Compound	Space group	Case	Functional	Remark	Result	observed
Sr₂NbSnO₆	I4/m	-	PBEsol+U	-	density of states within about 0.2 eV of the Fermi level 0.255 states/eV per atom	-
SO₂Cl₂	Fdd2	at 6 GPa	optB88-vdW	-	calculated band gap 3.59 eV	-
V₄FeW₃	Im3̄m	-	r2SCAN+rVV10	-	density of states within about 0.2 eV of the Fermi level 0.470 states/eV per atom	-
Ba₂HfPtO₆	Fm3̄m	-	PBEsol	-	shear modulus (Hill average) 99.75 GPa; Young's modulus (Hill average) 253.0 GPa; elastic constant C11 368.9 GPa; elastic constant C12 88.24 GPa; elastic constant C44 79.15 GPa	-
VTl₂F₄	I4/mmm	-	MACE-MPA-0 (machine-learned potential)	doubtful: it relaxed to a cell whose proportions differ from the given one's by over 8%	lowest optical phonon at the zone centre (negative if imaginary) 26.93 cm⁻¹	-
Co₂CrTe₄	P4̄2m	-	r2SCAN+rVV10	not the ground state; doubtful	energy of formation 0.07 eV per atom	-
TaPtGe	P2₁/m	with the lattice vectors of VPtGe	r2SCAN	-	lowest optical phonon at the zone centre (negative if imaginary) 89.93 cm⁻¹	-
Sc₆AsPS₄	C2/m	-	BEEF-vdW	-	volume 18.6 Å³ per atom	-
YScIn₂N₄	C2/m	-	PBEsol	-	energy of formation -0.87 eV per atom	-
Sb₃AlN₃As	Pm	-	PET-MAD-S 1.6 (machine-learned potential)	-	volume 19.3 Å³ per atom	-
LiZnAs	P63/mmc	-	PET-OMAD-S (machine-learned potential)	without LO-TO splitting	top optical phonon 309 cm⁻¹	-
TaRhPtPd	I4̄m2	-	r2SCAN	-	resistivity at 300 K 15.5 μΩ cm	-
VWO₅	Amm2	with the lattice vectors of RuWO₅	HSE06	-	largest spin moment on one atom 0.894 μB	-
CdAlSbSe	R3m	-	HSE06	-	calculated band gap 1.23 eV	-
Ti₂Ru₃	I4/mmm	-	PBEsol	-	energy of formation -0.43 eV per atom	-
Pt₃Mg	Cmmm	-	r2SCAN+SOC	-	energy of formation -0.54 eV per atom	Pt3Mg (Pm-3m): formation enthalpy -178 kJ/mol (powder, 298 K, solution calorimetry in tin)